Calculated properties

BaV2F6 (space group P-31m) | r2SCAN meta-GGA (remark: not the ground state) | frequency of the lowest Γ-point optical mode (negative values denote imaginary frequencies) 72.13 cm^-1
B4P2AsSb (space group Pmm2), at 15 GPa | HSE06 hybrid DFT | calculated Eg 1.23 eV
AlB2-type scandium diboride (space group P6/mmm) | HSE06 hybrid DFT | mean atomic volume 10.0 Å³/atom [measured: volume 10.08 Å³/atom (diffraction)]
aluminium antimonide, +2.4% biaxial strain in the (110) plane | N12-SX | calculated minimum direct band gap 1.887 eV [measured: unstrained AlSb (zincblende, F-43m): smallest direct gap 2.3 eV (0 K, at zone centre)]
Hf2PtS6 (space group P-3m1) | DFT-LDA | effective mass of electrons 0.54 m0
KAg3SnSe4 (space group P-43m) | evGW@r2SCAN | calculated minimum direct band gap 2.484 eV
ordered In0.5Al0.5N (space group Pmc21), -2.4% biaxial strain in the (010) plane, other dimensions held | WC | calculated minimum direct band gap 1.628 eV [measured: In0.5Al0.5N (alloy, wurtzite, P63mc): optical gap 2.56 eV (film, sputtered on sapphire, degenerate n-type 10^20-10^21 cm-3, Burstein-Moss shifted)]
Zn2Sn2S3Se (space group Cm) | SevenNet-l3i5 (machine-learned potential) (remark: doubtful: it relaxed to a cell whose proportions differ from the given one's by over 8%) | mean atomic volume 27.6 Å³/atom
CoTaO3 (space group R-3) | DFT-LDA | max. atomic spin moment ms 1.904 Bohr magnetons
LaScRh (space group P4/nmm) | rSCAN | mean atomic volume 23.9 Å³/atom
magnesium fluosilicate (space group Fm-3m) | N12 | νH 0.264 | aggregate compressional wave velocity VP 7.569 km/s | aggregate shear-wave velocity VS 4.285 km/s | elastic-constant Debye temperature TD 619.8 K
LiNbO3-type zinc metagermanate, +2% uniaxial strain along [11-20] | DFT (PBEsol) (remark: without LO-TO splitting) | highest phonon wavenumber at q = 0 (without LO–TO splitting) 704 cm^-1
CoNi3Cu2Sn2 (space group Fmmm), at 1.5 GPa | DFT (PBEsol) | frequency of the lowest Γ-point optical mode (negative values denote imaginary frequencies) 74.91 cm^-1
CuAl (space group Pnma), on the lattice of AuAl | HSE06 hybrid DFT | calculated Eg 0.00 eV [measured: unstrained CuAl (C2/m): band gap 0 eV (metallic, no gap)]
LuAu5 (space group F-43m) | PBEsol+SOC | density of states within about 0.2 eV of the Fermi energy 0.482 states/eV per atom
CuRh3 (space group P4/mmm), on the lattice of IrRh3 | MS2 | density of states within about 0.2 eV of the Fermi energy 1.027 states/eV per atom | Fermi-surface average of vF 3.816 10⁵ m/s
BeCdO2 (space group I-42d), at 3 GPa | GW (G₀W₀@r2SCAN) | calculated Eg 3.18 eV
Fe2P-type Pd2Ge | r2SCAN meta-GGA | frequency of the lowest Γ-point optical mode (negative values denote imaginary frequencies) 55.34 cm^-1
PdCuAl2 (space group Fm-3m) | PET-OMAD-S (machine-learned potential) | E_f -0.54 eV atom⁻¹
Cs2CaH2F2 (space group I4/mmm), at 4 GPa | r2SCAN+D3(BJ) | total (electronic + ionic) dielectric constant 6.8
GaAlAsSb (space group P3m1) | DFT (PBEsol) | mean atomic volume 25.7 Å³/atom
TiNiAl2 (space group P4/mmm) | HSE06 hybrid DFT (remark: doubtful: it includes the strain energy of another functional's geometry) | E_f -0.49 eV atom⁻¹
FrZnI3 (space group P63/mmc) | DFT (PBEsol) | E_f -1.08 eV atom⁻¹
Ga2AlP2As (space group P-3m1), on the lattice of In2AlP2As | r2SCAN meta-GGA | density of states within about 0.2 eV of the Fermi energy 0.448 states/eV per atom
ordered CdSe0.25Te0.75 (space group Pm) | r2SCAN meta-GGA | mean atomic volume 33.6 Å³/atom
VCo2 (space group Immm) | DFT (PBEsol) | frequency of the lowest Γ-point optical mode (negative values denote imaginary frequencies) 161.8 cm^-1
GeSi7C2 (space group R3m), -3% biaxial strain in the (0001) plane | GFN1-xTB (tight binding) | density of states within about 0.2 eV of the Fermi energy 0.123 states/eV per atom | strain energy per atom 20.05 meV per atom | mean biaxial stress (tension positive) -5.857 GPa
WPtNi (space group I4mm) | r2SCAN meta-GGA | basal-plane ρe-ph at 300 K 14.44 μΩ-cm | c-axis ρe-ph at 300 K 22.78 μΩ-cm | e-ph coupling constant 0.449 | electronic MFP λe (T = 300 K) 5.045 nm
Fe2BiSbO8 (space group Immm), +1.6% uniaxial strain along [100] | HSE06 hybrid DFT (remark: without LO-TO splitting) | highest phonon wavenumber at q = 0 (without LO–TO splitting) 740 cm^-1
HfZr5AuSn (space group Pmm2) | PET-OMat-S (machine-learned potential) | bulk modulus B 110 GPa
Sc2AlSi2 (space group Immm) | r2SCAN meta-GGA | e-ph coupling constant 0.336 | electronic MFP λe (T = 300 K) 8.296 nm
K2AuBr2Cl2 (space group Cmmm) | vdW-DF3-opt1 | calculated Eg 0.00 eV